First-principles data

| Crystal | Space group | System | Theory | Remark | Result | experiment |
|---|---|---|---|---|---|---|
| intermetallic Ag$_2$CuSn | Fm$\bar{3}$m, #225 | - | DFT (PBE) | without LO-TO splitting | highest optical phonon frequency at Γ 133 1/cm | - |
| ordered BaZr$_{0.5}$Ti$_{0.5}$O$_3$ | P4/mmm, #123 | -1.5% strain applied along the [110] axis | DFT (PBEsol) | - | theoretical E$_{gap}$ 1.85 eV | unstrained BaZr0.5Ti0.5O3 (alloy, Pm-3m): band gap 3.3 eV (diffuse reflectance) |
| RuNi$_3$Ge$_2$Si$_2$ | Pm, #6 | under biaxial strain of -3% in the (001) plane | DFT (PBE) | - | cell volume per atom 13.1 Å³ per atom | - |
| ordered Ge$_{0.375}$Si$_{0.625}$ | Amm2, #38 | -2.4% strain applied along the [010] axis | DFT (r2SCAN) | without LO-TO splitting | highest optical phonon frequency at Γ 490 1/cm | - |
| TeMoO$_6$ | P4/mbm, #127 | - | DFT (PBEsol) | doubtful: the gap is so narrow that the bands may be inverted | hole effective mass (harmonic mean over directions) 1.649 m_0 | - |
| ordered Sn$_{0.25}$Si$_{0.5}$Ge$_{0.25}$O$_2$ | C2, #5 | +3.6% strain applied along the [010] axis | PET-OMat-S (machine-learned potential) | without LO-TO splitting | highest optical phonon frequency at Γ 1061 1/cm | - |
| Ba$_2$Mn$_2$Sb$_3$Bi | I4mm, #107 | under biaxial strain of -1.5% in the (001) plane | PET-OMat-S (machine-learned potential) | - | cell volume per atom 30.9 Å³ per atom | - |
| zirconium iron hydride (ZrFeH$_2$) | Cmmm, #65 | - | DFT (PBEsol) | - | density of states within about 0.2 eV of the Fermi energy 0.630 states/eV per atom; spin polarisation near the Fermi level -9.96 %; max. atomic spin moment m$_s$ 0.281 Bohr magnetons | - |
| tetragonal perovskite SrHfO$_3$ | - | - | DFT (PBEsol) | - | ΔE (vs. Cmcm phase) 1.19 meV atom⁻¹ | - |
| ordered Mg$_{0.5}$Zn$_{0.5}$O | Pmc2$_1$, #26 | +0.8% strain applied along the [100] axis | DFT (PBEsol) | doubtful | hole effective mass (harmonic mean over directions) 0.933 m_0 | - |
| cesium chloride (CsCl) | F$\bar{4}$3m, #216 | - | GW (G0W0 from PBE) | - | theoretical E$_{gap}$ 7.24 eV | CsCl (Pm-3m): band gap 8.2 eV |
| MoTiS4 | Cmmm | - | PET-OMAD-S (machine-learned potential) | - | K$_0$ 103 GPa | - |
| Sn2GeSe3 | P-3m1 | -3% biaxial strain in the (10-10) plane | DFT (PBEsol) | - | theoretical E$_{gap}$ 0.00 eV | - |
| ZrSi$_2$O$_6$ | C2/c, #15 | - | DFT (PBE) | doubtful | electron effective mass 4.91 m_0 | - |
| intermetallic Co$_3$Au | Pm$\bar{3}$m, #221 | - | DFT (r2SCAN) | - | C12 146.5 GPa; C44 119.8 GPa; max. atomic spin moment m$_s$ 2.008 Bohr magnetons; Poisson's ratio (Hill) 0.294; longitudinal sound speed in the polycrystalline material 4.935 km/s; aggregate shear-wave velocity V$_S$ 2.664 km/s | - |
| KNaSbNbO$_6$ | F$\bar{4}$3m, #216 | - | GW (G0W0 from PBE) | - | theoretical E$_{gap}$ 3.81 eV | - |
| fluorite-type PtGa$_2$ | - | - | PET-OMat-S (machine-learned potential) | - | VRH shear modulus G 19.68 GPa; E$_{Hill}$ 55.13 GPa; C11 114.2 GPa; C12 81.93 GPa; C44 22.46 GPa; Poisson's ratio (Hill) 0.401 | - |
| nickel silicide (Ni$_2$Si$_3$) | P$\bar{3}$m1, #164 | - | DFT (PBE) | - | cell volume per atom 12.9 Å³ per atom | - |
| ScInAlN3 | P3m1 | - | DFT (PBEsol) | - | cell volume per atom 10.7 Å³ per atom | - |
| FeCo6Pt7 | P4/mmm | - | EAM (force field) | - | cell volume per atom 12.9 Å³ per atom | - |
| gold indium oxide (AuInO$_2$) | R$\bar{3}$m, #166 | keeping the AgInO$_2$ lattice | DFT (PBEsol) | - | θ$_D$ from the mean sound velocity 265.8 K | - |
| MnVAsBi | P3m1, #156 | - | SevenNet-l3i5 (machine-learned potential) | - | VRH shear modulus G 19.27 GPa; E$_{Hill}$ 53.58 GPa; C11 96.05 GPa; C12 70.93 GPa; C13 74.84 GPa; C33 101.1 GPa | - |
| α-Zr | P6$_3$/mmc, #194 | +0.5% strain applied along the [0001] axis | EAM (force field) | - | E$_{strained}$ − E$_{unstrained}$ 0.215 meV atom⁻¹; longitudinal stress in uniaxial tension (+) or compression (−) 0.592 GPa | - |
| copper cadmium arsenide (CuCd$_4$As$_3$) | P$\bar{6}$m2, #187 | under an applied pressure of 3 GPa | PBE+D3(BJ) | - | theoretical E$_{gap}$ 0.00 eV | - |
| Sn$_6$SiC$_5$ | Cm, #8 | - | DFT (r2SCAN) | - | average distance from the Sn site to its first coordination shell 2.440 Å | - |
| cobalt zinc oxide (CoZnO$_2$) | P3m1, #156 | - | rigid-ion Morse (force field) | not the ground state | C44 41.38 GPa | - |
| CoAg2Cu5 | P3m1 | -0.75% uniaxial strain along [1-100] | DFT (PBE) | - | net spin moment 0.20 μB/atom | - |
| magnesium tin zinc oxide (Mg$_2$SnZnO$_4$) | I4mm, #107 | under an applied pressure of 4 GPa | DFT (PBEsol) | doubtful | hole effective mass (harmonic mean over directions) 1.438 m_0 | - |
| ZrNb5N6 | Cmmm | at 12 GPa | PET-MAD-S 1.6 (machine-learned potential) | - | cell volume per atom 10.6 Å³ per atom | - |
| strontium titanium tin oxide (Sr$_2$TiSnO$_6$) | I4/m, #87 | +1.5% strain applied along the [001] axis | DFT (LDA) | - | E$_{strained}$ − E$_{unstrained}$ 2.214 meV atom⁻¹; longitudinal stress in uniaxial tension (+) or compression (−) 3.781 GPa | - |
| ordered ZnS$_{0.5}$Se$_{0.5}$ | P$\bar{4}$m2, #115 | - | GW (G0W0 from PBE) | - | theoretical E$_{gap}$ 2.53 eV | - |
| A15 Mo$_3$Ir | - | - | DFT (r2SCAN) | - | density of states within about 0.2 eV of the Fermi energy 1.100 states/eV per atom | - |